Simulation summary

Formula, Space group, Theory, Calculated band gap [eV], lab value
trigonal HgZn5S6, #156, WC, 0.90, -
SnGe7, P3m1, GFN1-xTB (tight binding), 0.00, "SnGe7 (alloy, Fd-3m): band gap = 0.46 eV (film, 295 K, photoluminescence peak)"